First-principles data

crystal & symmetry & system & theory & atomic volume [Å³ per atom] & experiment \\
\hline
LiO3Ta & Pnma, orthorhombic & pressurized to 3 GPa & DFT-PBEsol & 9.6 & LiO3Ta (R3c) at ambient pressure: volume = 10.56 Å³/atom (diffraction) \\
Se8TaW3 & P-6m2, hexagonal & - & rev-vdW-DF2 & 21.0 & - \\
WNi7 & P-6m2 & -1.5% uniaxial strain along [1-100] & EAM (force field) & 11.5 & - \\
Ga4MnPt5 & P4/mmm, tetragonal & - & DFT-PBEsol & 14.6 & - \\
ordered Cs0.25Rb0.75GdO2 & R-3m, rhombohedral & - & DFT-PBEsol & 17.6 & - \\
Al4N2PSb & Cm & - & rev-vdW-DF2 & 16.5 & - \\
Ga2N7Sc3Y2 & R3m, rhombohedral & pressurized to 6 GPa & DFT (r2SCAN) & 11.4 & - \\
Pt3Zn4 & R-3m & - & HISS & 15.4 & - \\
Pd5Pt3V4 & C2, monoclinic & (001) biaxial strain, ε = +1.5% & PET-OMat-S (machine-learned potential) & 14.7 & - \\
delta-NNb & - & pressurized to 1.5 GPa & vdW-DF2 & 11.5 & NNb (Fm-3m) at ambient pressure: volume = 10.52 Å³/atom (diffraction) \\
Te4Zr5 & I4/m, tetragonal & uniaxial strain ∥ [100]: +1% & DFT-PBEsol & 24.4 & unstrained Te4Zr5 (I4/m): volume = 24.74 Å³/atom (293 K, diffraction) \\
Co2W & C2/m, monoclinic & pressurized to 3 GPa & DFT-PBEsol & 11.7 & - \\